At the r2SCAN meta-GGA level, Hf2SnC MAX phase in P63/mmc shows a density of 11.69 g/cm³, a mean distance to the nearest neighbour of 2.475 Å, a lattice constant a of 3.333 Å, a lattice constant c of 14.40 Å and a mean distance from the Sn site to its 12 nearest neighbours of 3.195 Å. In experiments on Hf2SnC (P63/mmc), the density is 11.8 g/cm³ (theoretical density from lattice parameters) and a = 3.32, c = 14.388 Å.

At the r2SCAN meta-GGA level, Hf6ZrTiRh4 in I4mm shows a density of 12.28 g/cm³, a mean distance to the nearest neighbour of 2.801 Å, a lattice constant a of 4.574 Å, a lattice constant c of 20.96 Å, a mean distance from Zr to its 14 nearest neighbours of 3.063 Å and a mean distance from Ti to its 14 nearest neighbours of 3.063 Å.

According to DFT (PBEsol), AgCaScF6 in P3, no. 143 has a density of 4.897 g/cm³, a mean distance to the nearest neighbour of 2.214 Å, a lattice constant a of 6.010 Å, a lattice constant c of 3.327 Å and a mean distance from the Ag site to its 6 nearest neighbours of 2.518 Å.

At the r2SCAN meta-GGA level, VW2MoSi8 in Cmmm, no. 65 shows a density of 7.757 g/cm³, a mean distance to the nearest neighbour of 2.567 Å, a lattice constant a of 6.363 Å, a lattice constant b of 15.60 Å, a lattice constant c of 3.190 Å and a mean distance from the V site to its 10 nearest neighbours of 2.563 Å.

At the r2SCAN meta-GGA level, BaCuZnAl in R3m, no. 160 shows a density of 5.069 g/cm³, a mean distance to the nearest neighbour of 2.712 Å, a lattice constant a of 4.351 Å, a lattice constant c of 17.57 Å and a mean distance from the Ba site to its 14 nearest neighbours of 3.666 Å.

At the r2SCAN meta-GGA level, Hf3MoW2N6 in R32, no. 155 shows a density of 11.91 g/cm³, a mean distance to the nearest neighbour of 2.089 Å, a lattice constant a of 6.294 Å, a lattice constant c of 13.20 Å, a mean distance from W to its 5 nearest neighbours of 2.110 Å and a mean distance from Mo to its 5 nearest neighbours of 2.199 Å.

According to r2SCAN meta-GGA, Ta2V2CN in P-3m1, no. 164 has a density of 11.11 g/cm³, a mean distance to the nearest neighbour of 2.094 Å, a lattice constant a of 3.015 Å, a lattice constant c of 9.300 Å and a mean distance from the V site to its 3 nearest neighbours of 2.029 Å.

At the r2SCAN meta-GGA level, LuScTi4Co6 in I4/mmm, no. 139 shows a density of 7.370 g/cm³, a mean distance to the nearest neighbour of 2.594 Å, a lattice constant a of 4.304 Å, a lattice constant c of 18.61 Å, a mean distance from Sc to its 14 nearest neighbours of 2.927 Å and a mean distance from Lu to its 14 nearest neighbours of 2.929 Å.